iridium(IV) sulfide in P-3m1, #164 by PBE+D3(BJ) → formation energy -0.40 eV atom⁻¹ [measured: IrS2 (Pnma): formation enthalpy -138 kJ/mol]
Ag3Cd2In3 in P-6m2, #187 by BLYP → V/N 24.9 Å³ per atom
ordered ReS1.25Se0.25Te0.5 in P3m1, #156 by rev-vdW-DF2 → V/N 19.6 Å³ per atom
ordered Mg0.25Cd0.5Zn0.25O in P3m1, #156 by HSE06@PBE → calculated smallest direct gap 1.800 eV
HfO2 in P42/nmc, -3.6% biaxial strain in the (001) plane, other dimensions held by PBEsol (remark: doubtful) → E_strain 62.83 meV per atom
AlBN2, sheet by HSE06@PBE → valence band maximum below the vacuum level 6.28 eV
SnSbF in P-6m2 by PBE+D3(BJ) → unit-cell edge length a 4.547 Å, unit cell dimension c 3.421 Å, mass density 7.034 g/cm^3, average nearest-neighbor distance 2.795 Å, minimum first-shell distance around F 2.625 Å, distance from F to its farthest first-shell neighbor 2.625 Å
DyFe4Lu in F-43m, #216, -2.4% biaxial strain in the (001) plane by SCAN → magnetic moment 0.49 μB per atom
Cu2NiSn in Amm2, #38, -2.4% uniaxial strain along [010] by SevenNet-0 (machine-learned potential) → V/N 13.7 Å³ per atom [measured: unstrained Cu2NiSn (Fm-3m): volume 13.26 Å³/atom (diffraction)]
Au2MgInSn in P-6m2 by PBE → electronic density of states near the Fermi level (within about 0.2 eV) 0.380 states/eV per atom
simple cubic antimony by PBE+SOC → V/N 30.4 Å³ per atom [measured: volume 31.55 Å³/atom (diffraction)]
SrAg2Si2 in I4/mmm, -1% biaxial strain in the (001) plane by PBEsol → V/N 19.3 Å³ per atom [measured: unstrained SrAg2Si2 (I4/mmm): volume 20.11 Å³/atom (diffraction)]
ordered Hf0.5Zr0.5O2 in Cmmm, #65, -1.5% biaxial strain in the (001) plane by LDA → calculated band gap 3.68 eV
InLuO7Si2 in C2, #5 by MACE-MPA-0 (machine-learned potential) → lowest zone-center optical phonon frequency (negative if imaginary) 99.04 cm-1
NbO4Ti in Cmmm, #65 by LDA → electronic density of states near the Fermi level (within about 0.2 eV) 0.594 states/eV per atom
P2RuZn in R3m, #160, +2.4% biaxial strain in the (0001) plane by PBE → electronic density of states near the Fermi level (within about 0.2 eV) 0.817 states/eV per atom, average band velocity magnitude at E_F 3.293 10⁵ m/s
AsBiMg3 in Cmme, #67 by AM05 (remark: doubtful: it relaxed to a cell whose proportions differ from the given one's by over 8%) → formation energy -0.22 eV atom⁻¹
Co2IrSi6 in P-3m1, #164 by LDA (remark: doubtful: it includes the strain energy of another functional's geometry) → formation energy -0.57 eV atom⁻¹
cubic perovskite PTO by AM05 → calculated smallest direct gap 1.554 eV
CHfNTi in P4/mmm, #123 by optB88-vdW → formation energy -1.62 eV atom⁻¹
SnTe4Zr, atomically thin sheet, +1.6% uniaxial strain along a shortest lattice vector by PBE → electron work function 5.17 eV
AuAlF4 in Cmmm by r2SCAN+D3(BJ) (remark: doubtful) → hole effective mass m_h* harmonically averaged over directions 1.688 m_e
Co in Fm-3m, -1.2% biaxial strain in the (001) plane by PBEsol → magnetic moment 1.61 μB per atom [measured: unstrained Co (fcc, Fm-3m): saturation moment per atom 1.7 μB (bulk phase value)]
ordered Ga0.5Al0.5N in Pm, #6, +1.2% biaxial strain in the (010) plane by PET-MAD-S 1.6 (machine-learned potential) → V/N 11.1 Å³ per atom